Simulation summary

- vanadium molybdenum silicide (V$_{5}$MoSi$_{2}$) (P$\bar{4}$m2): PET-MAD-S 1.6 (machine-learned potential) lowest optical-branch frequency at the BZ center (negative for an imaginary mode) 186.1 cm-1
- TeSe$_{3}$O$_{8}$ (Ama2), -1% uniaxial strain along [010]: r2SCAN+D3(BJ) (remark: without LO-TO splitting) maximum zone-center phonon frequency (no LO-TO splitting) 910 cm-1
- Cu$_{3}$S$_{2}$Se (R3m): r2SCAN lowest optical-branch frequency at the BZ center (negative for an imaginary mode) 56.88 cm-1
- Ga$_{3}$SeS (P2/m): HSE06 calculated E$_{gap}$ 0.00 eV
- gallium carbide (Ga$_{2}$C) (P6$_{3}$/mmc), on the lattice of Al2C: r2SCAN mean nearest-neighbour distance 2.100 Å, average Ga-site bond length (3 nearest neighbors) 2.100 Å
- Hf-Ti-Zr compound HfTiZr$_{6}$ (Cmmm): PBEsol electronic density of states near the Fermi level (within about 0.2 eV) 1.573 states/eV per atom
- magnesium nickel sulfide (MgNi$_{3}$S$_{4}$) (P$\bar{4}$3m): optB88-vdW+SOC electronic density of states near the Fermi level (within about 0.2 eV) 0.841 states/eV per atom
- Ba-Cu-In compound BaCuIn$_{3}$ (I$\bar{4}$m2): PBEsol ΔE$_{f}$ -0.25 eV atom⁻¹
- Li$_{3}$BN$_{2}$ (P4$_{2}$/mnm), at 10 GPa: PBEsol a 4.531 Å, unit-cell parameter c 4.795 Å, crystallographic density D$_{x}$ 2.013 g/cm^3, mean nearest-neighbour distance 1.651 Å, minimum first-shell coordination distance d$_{min}$ of B 1.333 Å, maximum first-shell bond length around boron 1.333 Å [experiment: Li3BN2 (P42/mnm) at ambient pressure: a = 4.644, c = 5.259 Å (diffraction); Li3BN2 (α, tetragonal, P42212) at ambient pressure: density = 1.75 g/cm³ (experimental density)]
- Ag$_{2}$GaBTe$_{2}$Se$_{2}$ (C2): PET-OMAD-S+D3(BJ) (machine-learned potential) highest zone-center phonon frequency of the computed cell 543.2 cm-1, alloy formation enthalpy from the I$\bar{4}$ parent compounds Ag$_{2}$GaBSe$_{4}$ and Ag$_{2}$GaBTe$_{4}$ 9.969 meV per atom
- PdPtAu$_{2}$Cu$_{2}$In$_{2}$ (C222): PBEsol volume per atom 15.7 Å³/atom
- K3NbO4 (I4/mmm): PBEsol+DMFT highest long-lived on-site d-electron moment in the paramagnetic (PM) phase 0.041 Bohr magnetons, maximum instantaneous local moment of a d shell 1.411 Bohr magnetons
- GeSi5 (Imm2), +1% uniaxial strain along [001]: PBEsol volume per atom 20.5 Å³/atom
- Cu-Pd compound CuPd (P3m1): vdW-DF3-opt2 electronic density of states near the Fermi level (within about 0.2 eV) 0.593 states/eV per atom, average band velocity magnitude at E$_{F}$ 5.226 10⁵ m/s
- IrAsO4 (I41md): PBEsol volume per atom 10.4 Å³/atom
- LaPdIn2 (Cmcm): r2SCAN calculated E$_{gap}$ 0.00 eV
- magnesium cadmium sulfide (MgCdS$_{2}$) (I$\bar{4}$2d): PET-OMAD-S (machine-learned potential) K$_{0}$ 58 GPa
- titanium gallium carbide (Ti$_{2}$GaC) (R3m): LDA (remark: doubtful: it includes the strain energy of another functional's geometry) ΔE$_{f}$ -0.79 eV atom⁻¹
- Mg-Zr-Cu compound MgZr$_{2}$Cu (P4mm): PBEsol electronic density of states near the Fermi level (within about 0.2 eV) 0.688 states/eV per atom, average band velocity magnitude at E$_{F}$ 3.524 10⁵ m/s, G$_{VRH}$ 37.87 GPa, E$_{VRH}$ 97.69 GPa, c$_{11}$ 121.4 GPa, c$_{12}$ 37.44 GPa
- potassium lithium niobium oxide (KLiNb$_{2}$O$_{6}$) (R3): PBEsol volume per atom 12.4 Å³/atom
- Ta3Mn3Ir3Al2Tl (Imm2): HISS calculated E$_{gap}$ 1.37 eV
- zinc tantalum vanadium oxide (Zn$_{6}$Ta$_{3}$VO$_{16}$) (Cm): PBEsol (remark: doubtful) m$_{h}$* (harmonic average over directions) 2.136 mₑ
- cesium gold arsenide (Cs$_{2}$AuAs) (Cmcm), -0.75% biaxial strain in the (001) plane: HSE06 calculated E$_{gap}$ 1.49 eV
- CaCuP (P63/mmc): optB88-vdW lowest optical-branch frequency at the BZ center (negative for an imaginary mode) 81.11 cm-1